{"compound": "Li4NiH4", "space_group": "P42/n, No. 86", "method": "DFT-r2SCAN", "shear modulus [GPa]": 27, "Young's modulus [GPa]": 64}
{"compound": "6R-calcium disilicide", "space_group": "R-3m, No. 166", "method": "r2SCAN+rVV10", "volume [Å³/atom]": 21.7, "measured": "CaSi2 (P-3m1): volume 22.25 Å³/atom (diffraction)"}
{"compound": "germanium(II) telluride", "space_group": "P213, No. 198", "method": "HSE06 with spin-orbit coupling", "computed band gap [eV]": 0.98, "measured": "GeTe (distorted rock salt, R3m): band gap 0.6 eV"}
{"compound": "magnesium bismuthate", "space_group": "P42/mnm, No. 136", "method": "r2SCANh", "computed least direct gap [eV]": 0.97, "computed band gap with spin-orbit coupling [eV]": 1.02, "density [g/cm³]": 7.93, "energy above competing phases [meV/atom]": 21, "measured": "band gap 1.8 eV (powder, optical band gap)"}